orthorhombic ZnBe2Se3 (No. 44); HSE06; E_form: -0.90 eV/atom
monoclinic Ba3TiTa4O15 (No. 7); r2SCAN; calculated density: 7.50 g/cm3; ΔE vs. competing phases: 7 meV/atom; E_coh per atom: 7.01 eV/atom
orthorhombic CuPdSbS3 (No. 19); r2SCAN; r2SCAN electron-phonon coupling constant λ at a doping of 0.1 holes per atom: 0.42; logarithmic average frequency of the Eliashberg function α²F(ω) from r2SCAN with 0.1 doped holes per atom: 12.1 meV; superconducting Tc from an anisotropic r2SCAN calculation at a hole concentration of 0.1 per atom: 0.7 K; r2SCAN superconducting transition temperature at a doping of 0.1 holes per atom: 0.6 K
tetragonal Cd2GeSiP4 (No. 82); r2SCAN; calculated density: 4.27 g/cm3; ΔE vs. competing phases: 0 meV/atom; E_coh per atom: 3.26 eV/atom
tetragonal Fe8Ni (No. 139), (101) facet; r2SCAN; work function φ: 4.00 eV
NpRu2Si2 (I4/mmm); r2SCAN; atomic volume: 16.8 Å^3/atom [measured: volume = 16.33 Å³/atom (diffraction)]
cristobalite-type BPO4 (No. 82); r²SCAN, of the electrons alone, at long wavelengths; birefringence δ: 0.008; refractive index: 1.601 [measured: size of the birefringence = 0.0056 (at 589 nm), refractive index = 1.597 (high-cristobalite type, at 589 nm, mean index)]
Magnéli phase V4O7; r2SCAN; calculated density: 4.76 g/cm3; ΔE vs. competing phases: -4 meV/atom; E_coh per atom: 6.18 eV/atom [measured: cohesive energy = 6.0567 eV per atom (triclinic, 0 K)]
triclinic FePt8 (No. 2); r2SCAN; incompressibility: 257 GPa
hexagonal Zr10In3Bi3 (No. 189), (0001) facet; r2SCAN; surface energy σ: 1.30 J/m2
rhombohedral Sr2Hf7O16 (No. 148), temperature: 300, grain: 20, mass of: Sr, mass: 40.1; Boltzmann equation in the hybrid HSE06, with Sr's mass set to 40.1; relative coherence contribution to the lattice thermal conductivity at room temperature (BTE, HSE06, mass of one element modified): 11.28 %; Γ_4ph/Γ_total of heat-carrying modes (300 K, BTE, HSE06, modified mass for one element): 4.8 %; Λ50% of κL accumulation (300 K, BTE, HSE06, one element's mass changed): 41.1 nm; a-axis lattice thermal conductivity at room temperature (BTE, HSE06, atomic mass of one element modified): 5.03 W/mK; lattice thermal conductivity along the b axis at room temperature from the Boltzmann transport equation in HSE06 with the atomic mass of one element changed: 5.03 W/mK; κph parallel to c at room temperature from the Peierls–Boltzmann equation at the HSE06 level, with one element assigned a different mass: 5.73 W/mK
orthorhombic TaNb2Al (No. 65); r2SCAN; E_form: -0.16 eV/atom
monoclinic ZrSi2O6 (No. 15), temperature: 300; r2SCAN; lattice thermal conductivity along the c axis at room temperature (BTE, r2SCAN): 2.72 W/mK
monoclinic W3Al8 (No. 12); r2SCAN; modulus of rigidity: 121 GPa; Young's modulus: 290 GPa
monoclinic Ba(BF4)2 (No. 12), NM calculation; r2SCAN; calculated density: 3.72 g/cm3; E_coh per atom: 5.41 eV/atom
monoclinic Fe2O(PO4) (No. 15); Meep, on r²SCAN+U with the gap of HSE06; wire-grid extinction ratio (ER) at λ = 248 nm: 8.1 dB; transmission of the wire grid at 248 nm: 65 %
cubic Ba2NiReO6 (No. 225); r2SCAN (remark: the magnetic order is undecided); magnetic moment: 0.30 Bohr magnetons per atom [measured: saturation moment per atom = 0.1 μB]
β-Ga2O3 (No. 12); r²SCANh, of the electrons alone, at long wavelengths; birefringence δ: 0.035; refractive index: 1.899 [measured: refractive index = 1.93]
tetragonal ZnGa2GeN4 (No. 121); HSE06; calculated lowest direct bandgap: 2.99 eV; calculated SOC-corrected band gap: 2.99 eV [measured: ZnGa2GeN4 (alloy, P63mc): band gap = 3.02 eV]
triclinic Cu2Co(AsO4)2 (No. 2); r²SCAN+U; calculated density: 4.98 g/cm3; ΔE vs. competing phases: 32 meV/atom
TiP-type HfP (P63/mmc); r²SCAN with the coupling to phonons; electronic heat capacity coefficient γel (r2SCAN functional): 1.67 mJ/(mol K²)
cubic TiVTc2 (No. 225), (110) facet; r2SCAN; surface energy σ: 2.91 J/m2
Al3Ge (Pm-3m); r2SCAN; ρph(300 K) along the best-conducting direction (r2SCAN, SOC-corrected where applicable): 6.30 μΩ·cm
delafossite CuGaO2; r²SCANh; E_form: -1.54 eV/atom
tetragonal RuO2 (No. 136); PBEsol; magnetic moment: 0.00 Bohr magnetons per atom
hexagonal Ba2CrTaO6 (No. 194), temperature: 300, mass of: Ta, mass: 92.9; Boltzmann equation in r²SCAN+U, with Ta's mass set to 92.9 (remark: without scattering by spins); Tr(κph)/3 at room temperature from the phonon Boltzmann equation at the r2SCAN+U level, with one atomic species assigned a different mass: 5.80 W/mK; lattice thermal conductivity along the most conductive direction at room temperature from the Boltzmann transport equation (r2SCAN+U, atomic mass of one element changed): 5.92 W/mK; lowest directional κL at room temperature (r2SCAN+U, phonon BTE, one element's mass altered): 5.56 W/mK; max/min anisotropy of κ_lat at room temperature from the r2SCAN+U phonon BTE with mass substitution on one element: 1.06; r2SCAN+U BTE mean phonon thermal conductivity κph at room temperature with no isotope disorder and the mass of one element substituted: 5.86 W/mK; κL along a at room temperature (r2SCAN+U BTE, one element's mass changed): 5.92 W/mK
La8Ge5Se (I-4); r2SCAN; E_form: -1.12 eV/atom
CaIn2O4 (Fd-3m); HSE06; calculated lowest direct bandgap: 3.57 eV [measured: CaIn2O4 (Pnma): band gap = 3.2 eV (powder, approximate, RuO2-loaded photocatalyst)]
KGdS2 (R-3m); HSE06; highest Γ-point phonon frequency without LO–TO splitting (HSE06): 266 cm⁻¹
cubic Pu3Al (No. 221); r2SCAN; atomic volume: 25.1 Å^3/atom
rhombohedral InSb2Te4 (No. 166); r2SCAN; calculated density: 6.28 g/cm3; ΔE vs. competing phases: 51 meV/atom; E_coh per atom: 2.55 eV/atom; total density of states (TDOS) at EF: 0.46 per eV per atom
hexagonal AlSe (No. 194); AMSET without the carriers' screening of phonons (r²SCAN's bands fitted to HSE06's, with spin-orbit coupling); polar optical phonon (POP) fraction of intrinsic hole scattering at 600 K: 79 %; AMSET p-type PF_best/PF_worst at 600 K and the optimal doping for the best axis: 5.2; AMSET best-axis power factor S²σ at optimal hole doping at 600 K: 16.5 μW/(cm K²); AMSET-predicted p-type electrical conductivity at a carrier density of 10¹⁹ cm⁻³ and T = 600 K: 27 S/cm; AMSET carrier mobility at a p-type doping level of 10¹⁹ cm⁻³ and T = 600 K: 17 cm²/Vs